formula & space group & case & functional & atomic volume [A^3/atom] & experiment \\
\hline
Ni2PtCoSi4 & #6 & -1% uniaxial deformation along [001] & SevenNet-l3i5 (machine-learned potential) & 12.8 & - \\
Al3B5N8 & #25 & at 2 gigapascals & rev-vdW-DF2 & 9.8 & - \\
ordered Sn0.5Si0.5Sb & #160 & - & DFT (LDA) & 33.4 & - \\
marcasite-type OsP2 & Pnnm & - & DFT (PBEsol) & 14.5 & volume 14.64 Å³/atom (diffraction) \\
Sn2Zr3Ca3C2 & #115 & - & DFT (PBEsol) & 20.5 & - \\
InAuAgPd3 & #156 & - & DFT (LDA) & 15.6 & - \\
Pd2BiSb & P-6m2 & - & LAK & 23.6 & - \\
NbInS4 & #187 & +1% uniaxial deformation along [11-20] & PBE+D3(BJ) & 20.1 & - \\
yttrium tetraboride & #127 & - & DFT (r2SCAN) & 10.1 & volume 10.16 Å³/atom (diffraction) \\
rock-salt calcium sulphide & - & at 6 gigapascals & PBE+D3(BJ) & 20.6 & CaS (Fm-3m) at ambient pressure: volume 23.03 Å³/atom (diffraction) \\
rock-salt hafnium mononitride & - & +1.2% (001) biaxial strain & optB88-vdW & 11.7 & unstrained HfN (Fm-3m): volume 11.53 Å³/atom (diffraction) \\
CuAl & #166 & +0.5% (10-10) biaxial strain & EAM (force field) & 13.4 & unstrained CuAl (C2/m): volume 14.03 Å³/atom (diffraction) \\
AlSc2YN4 & #160 & - & SevenNet-l3i5 (machine-learned potential) & 11.5 & - \\
ordered AlP0.375As0.625 & #160 & - & PET-OMAD-S (machine-learned potential) & 21.9 & - \\
ZrHf2GeO8 & #38 & - & SevenNet-l3i5 (machine-learned potential) & 11.3 & - \\
BiNbLi2O6 & #146 & -1% (0001) biaxial strain & PET-MAD-S 1.6+D3(BJ) (machine-learned potential) & 11.3 & - \\
BaGeZr2O6 & #25 & - & SevenNet-l3i5 (machine-learned potential) & 15.2 & - \\
Zr2HfCN2 & #107 & +1.6% (001) biaxial strain & MACE-MPA-0 (machine-learned potential) & 12.5 & - \\
ordered GaSe0.5S0.5 & #187 & at 3 gigapascals & PBE+D3(BJ) & 21.4 & - \\
lithium hexafluoromanganate(IV) & #162 & - & CHGNet 0.3.0 (machine-learned potential) & 10.4 & Li2MnF6 (P-3m1): volume 10.44 Å³/atom (diffraction) \\
ZrSnS2 & #166 & at 2 gigapascals & DFT (PBEsol) & 20.7 & - \\
VNb3N4 & R-3m & at 5 GPa & DFT (PBEsol) & 9.9 & - \\
ordered Ir2Ge0.5Si0.5 & #187 & at 2.5 gigapascals & DFT (PBEsol) & 13.8 & - \\
VTiZrN & #187 & - & vdW-DF2 & 15.2 & - \\